* Nb6NiRh (space group Pm-3): r2SCAN, with faces that a learned potential relaxed and DFT didn't energy of formation of a 5 nm nanocrystal based on surface slabs optimised with an ML potential instead of DFT 0.169 eV/atom
* In6Se7 (space group P2_1/m): DFT-r2SCAN volume per atom 26.4 Å^3/atom [expt.: In6Se7 (P21): volume = 25.55 Å³/atom (diffraction)]
* AcO4Ta (space group Cmc2_1): DFT-r2SCAN shear modulus 72 GPa, modulus of elasticity 186 GPa
* Bi24IrSe24Te23 (space group Cm): r2SCAN+rVV10 shear modulus 12 GPa, modulus of elasticity 31 GPa
* Ruddlesden-Popper barium orthoplumbate: DFT-r2SCAN formation energy from the elements -2.22 eV/atom
* AgAlCa2 (space group Cmcm): DFT-r2SCAN formation energy from the elements -0.26 eV/atom
* AgInTe2 (space group I-42d): r2SCAN+rVV10 ρ_calc 5.93 g/cc, ΔE vs. competing phases -20 meV atom⁻¹, atomisation energy per atom 3.03 eV/atom [expt.: density = 6.12 g/cm³ (chalcopyrite, X-ray), cohesive energy = 2.68 eV per atom (heat of atomization)]
* 1T-PtSe2 (space group P-3m1), neutral Se vacancy: r2SCAN+rVV10 M_tot(with vacancy) − M_tot(pristine) 0.00 μB
* MgO2Rb2 (space group Ibam): r2SCAN+rVV10 bulk modulus B0 47 GPa
* NbO4Ti (space group Cmmm): DFT-r2SCAN formation energy from the elements -3.04 eV/atom
* O32RuY15 (space group Cm), (1 2 0) face: DFT-r2SCAN surface energy 0.91 J/m2
* Co7Si16Sn (space group Fm-3m), dilute Sn dopant: DFT-r2SCAN solution energy E_sol of the solute 1.59 eV, dissolution energy per dopant atom at saturation 1.59 eV, ΔV per solute atom 10.3 Å^3, vacancy–solute binding energy Eb 0.71 eV
* 3R-niobium disulphide: rev-vdW-DF2 sliding energy barrier 1.41 meV/Å², energy barrier for interlayer sliding at the more resistant gap if two exist 1.41 meV/Å²
* Nb3Ni2Si (space group Fd-3m): DFT-PBEsol ρ_calc 8.27 g/cc, ΔE vs. competing phases 50 meV atom⁻¹, D(EF) 0.81 per eV per atom
* C2HfTa (space group R-3m), interstitial He atom: DFT-r2SCAN binding energy Eb of one inserted He atom -5.14 eV, change in cell volume induced by one extra helium atom 5.2 Å^3, change in total magnetic moment of the cell on adding one He atom 0.00 μB
* Mn3O6W (space group R-3), (11-20) face: r2SCAN+U E_ads (CO, metal/metalloid ion site) -0.56 eV